Calculated properties

Compound & Symmetry & measured & Functional & Mean atomic volume [Å³/atom] \\
\hline
NdB₄ & P4/mbm & volume 10.56 Å³/atom (diffraction) & r2SCAN0 & 11 \\
BiMn₂O₅ & Pbam & volume 11.59 Å³/atom (diffraction) & HSE06+D3 & 11 \\
ThOS & P4/nmm & volume 17.66 Å³/atom (diffraction) & rev-vdW-DF2 & 18 \\
CeNiC₂ & Amm2 & - & r²SCAN & 13 \\
Cd₄P₂I₃ & Pbca & volume 28.83 Å³/atom (diffraction) & B3LYP & 32 \\
inverse spinel NiFe₂O₄ & Imma & - & r2SCAN+D4 & 10 \\
blue vitriol (CuSO₄·5H₂O) & - & volume 8.72 Å³/atom (diffraction) & HSE06+D3 & 8 \\
CrSb2 & Pnnm & volume 22.59 Å³/atom (diffraction) & rev-vdW-DF2 & 23 \\